Computed values

1. Mg3CdS4 in P-43m, -2.25% uniaxial strain along [001]: HSEsol calculated smallest direct gap 3.681 eV, energy relative to the unstrained cell 1.079 meV/atom, uniaxial stress, positive in tension -0.618 GPa
2. rhombohedral Be1 Cs4 P2 in R3̄m: hybrid DFT (HSE06) calculated smallest direct gap 1.992 eV, hole mass (harmonic mean over directions) 1.254 m_e, shear modulus (Hill average) 6.69 GPa, Young's modulus (Hill average) 17.41 GPa, elastic constant C11 24.60 GPa, elastic constant C12 11.96 GPa
3. fluorite-type barium difluoride, (110) in-plane biaxial strain of +1.6%, no out-of-plane cell relaxation: DD-PBE0 calculated smallest direct gap 11.39 eV [measured: unstrained BaF2 (Fm-3m): smallest direct gap 11.0 eV (far-UV reflectance)]
4. monoclinic Br1 Cl2 Ga1 in C2/m, under 6 GPa: mTASK calculated smallest direct gap 5.473 eV
5. orthorhombic Mg2 S3 Te1 Zn2 in Amm2, under 2 GPa: DD-r2SCANH calculated smallest direct gap 2.694 eV
6. MgCdZnSe3 in R3m: GW (G0W0@r2SCAN) calculated smallest direct gap 2.409 eV
7. tetragonal As1 Ba2 Cs2 Sb1 in P4mm, under 2 GPa: HSE12 calculated smallest direct gap 1.955 eV
8. monoclinic O8 Zn2 Zr3 in C2/m: hybrid DFT (HSE06) calculated smallest direct gap 5.231 eV, hole mass (harmonic mean over directions) 1.469 m_e
9. tetragonal Ga3 N1 P2 in I4̄m2: hybrid DFT (HSE06) calculated smallest direct gap 1.106 eV
10. trigonal Ba1 Sn2 Te3 in P3̄m1, lattice fixed to that of SrSn₂Te₃: hybrid DFT (HSE06) calculated smallest direct gap 1.058 eV
11. tetragonal ordered GaP₀.₂Sb₀.₈ in I4̄: LMBJ calculated smallest direct gap 1.085 eV
12. monoclinic Cl4 Li1 Y1 in C2/m, -1% [010] uniaxial strain: HSE06+D3 calculated smallest direct gap 5.297 eV, energy relative to the unstrained cell 0.422 meV/atom, uniaxial stress, positive in tension -0.500 GPa
13. Cd2SnO4 in Pbam: HISS calculated smallest direct gap 3.054 eV
14. MgB2GeO6 in R-3: DFT-PBEsol calculated smallest direct gap 4.617 eV
15. monoclinic Cs1 H2 N1 in Cm, ε_biax = -1% in the (100) plane: DD-PBE0 calculated smallest direct gap 4.991 eV
16. rhombohedral F6 Pb1 Pt1 in R3̄, lattice fixed to that of NiPbF₆: hybrid DFT (HSE06) calculated smallest direct gap 4.618 eV
17. monoclinic Ba4 Cl4 I1 Sb1 in Cm, under uniaxial strain of +1.5% in the [010] direction, other dimensions fixed: TPSSh calculated smallest direct gap 2.391 eV
18. rhombohedral Bi2 Ca1 S4 in R3̄m: PBEsol+D3 calculated smallest direct gap 0.846 eV
19. tetragonal Al1 Cu2 Ga1 Se4 in I4̄, under +5.4% shear between [110] and [001]: hybrid DFT (HSE06) calculated smallest direct gap 1.689 eV, energy relative to the unstrained cell 8.402 meV/atom, shear stress 2.256 GPa
20. ZnN6 in C2, +3% uniaxial strain along [100]: hybrid DFT (HSE06) calculated smallest direct gap 4.929 eV
21. orthorhombic H1 Na1 O1 in Cmc2₁: hybrid DFT (HSE06) calculated smallest direct gap 5.495 eV
22. orthorhombic ordered Mg₀.₇₅Zn₀.₂₅O in Cmmm, ε_biax = +2% in the (001) plane: hybrid DFT (HSE06) calculated smallest direct gap 5.087 eV
23. C2H6Zn in P21/c, at 1 GPa: SOGGA calculated smallest direct gap 4.388 eV
24. rhombohedral Cd2 Hg2 Se5 Zn1 in R3m: hybrid DFT (HSE06) calculated smallest direct gap 0.598 eV